Computed values

At the PBEsol level, orthorhombic Ti2N (dititanium nitride) (Cmcm, No. 63) (remark: without LO-TO splitting) shows a top zone-centre optical mode of 639 1/cm.
At the r²SCAN+D3(BJ) level, tetragonal SnNI (P4/nmm, No. 129) (using the CeNI cell parameters) (remark: without LO-TO splitting) shows a top zone-centre optical mode of 636 1/cm.
According to PBEsol, Sb2O5 (Fdd2) (remark: without LO-TO splitting) has a top zone-centre optical mode of 833 1/cm.
At the PET-MAD-S 1.6 (machine-learned potential) level, orthorhombic Al2InSc3N6 (Pmmm, No. 47) (remark: without LO-TO splitting) shows a top zone-centre optical mode of 739 1/cm.
According to r2SCAN, rhombohedral GaNb2P (R-3m, No. 166) (remark: without LO-TO splitting) has a top zone-centre optical mode of 415 1/cm.
According to HSE06+D3(BJ), cinnabar-type mercuric selenide (P3_221, No. 154) (biaxially strained by -1.5% in the (11-20) plane) (remark: without LO-TO splitting) has a top zone-centre optical mode of 227 1/cm. In experiments on unstrained HgSe (F-43m), the highest zone-centre phonon is 133 cm⁻¹ (90 K, Raman scattering).
At the PBEsol level, tetragonal CuNa2CsO2 (I4/mmm, No. 139) (remark: without LO-TO splitting) shows a top zone-centre optical mode of 603 1/cm.
At the PBEsol level, monoclinic RhMo (P2/m, No. 10) (remark: without LO-TO splitting) shows a top zone-centre optical mode of 247 1/cm.
According to HISS, NaCl-type indium(II) telluride (ε = -3% along [111], all other strain components zero) (remark: without LO-TO splitting) has a top zone-centre optical mode of 87 1/cm.
At the r2SCAN level, tetragonal BiZn4CsAs2 (P4/mmm, No. 123) (+2% uniaxial deformation along [001]) (remark: without LO-TO splitting) shows a top zone-centre optical mode of 213 1/cm.
At the PET-MAD-S 1.6 (machine-learned potential) level, rhombohedral V5TaC3 (R3, No. 146) (remark: without LO-TO splitting) shows a top zone-centre optical mode of 739 1/cm.
At the HSE06 level, tetragonal AuPt5 (P4/mmm, No. 123) (remark: without LO-TO splitting) shows a top zone-centre optical mode of 194 1/cm.
At the MACE-MPA-0 (machine-learned potential) level, tetragonal Ga4La (I4/mmm, No. 139) (remark: without LO-TO splitting) shows a top zone-centre optical mode of 220 1/cm.
At the r²SCAN+D3(BJ) level, Pt4S2Se5Te (P3m1) (+1.5% biaxial strain in the (0001) plane, other dimensions held) (remark: without LO-TO splitting) shows a top zone-centre optical mode of 305 1/cm.
At the PET-OMAD-S (machine-learned potential) level, orthorhombic AgPS (Pnma, No. 62) (biaxially strained by +1.2% in the (001) plane) (remark: without LO-TO splitting) shows a top zone-centre optical mode of 504 1/cm.
According to rVV10, rhombohedral SnHf2S3Se3 (R3, No. 146) (remark: without LO-TO splitting) has a top zone-centre optical mode of 299 1/cm.
According to HSE06+D3, Be2F3I (Cm) (remark: without LO-TO splitting) has a top zone-centre optical mode of 1030 1/cm.
According to HSE06, hexagonal Ta3InB8 (P6/mmm, No. 191) (remark: without LO-TO splitting) has a top zone-centre optical mode of 864 1/cm.
At the HISS level, tetragonal Al2ZnMo (I-4m2, No. 119) (remark: without LO-TO splitting) shows a top zone-centre optical mode of 370 1/cm.
According to r2SCAN, tetragonal Ag4Se3 (I4_1/amd, No. 141) (remark: without LO-TO splitting) has a top zone-centre optical mode of 248 1/cm.
According to r2SCAN, LuNbS4 (P2/c) (remark: without LO-TO splitting) has a top zone-centre optical mode of 432 1/cm.
At the PBEsol level, rhombohedral CoRu4Mo (R3, No. 146) (biaxially strained by +1.6% in the (0001) plane) (remark: without LO-TO splitting) shows a top zone-centre optical mode of 254 1/cm.
At the PET-OMAD-S (machine-learned potential) level, tetragonal SnInAu (P4/nmm, No. 129) (remark: without LO-TO splitting) shows a top zone-centre optical mode of 157 1/cm.
At the r2SCAN level, AgAuAl2O4 (P-6m2) (at 10 GPa) (remark: without LO-TO splitting) shows a top zone-centre optical mode of 843 1/cm.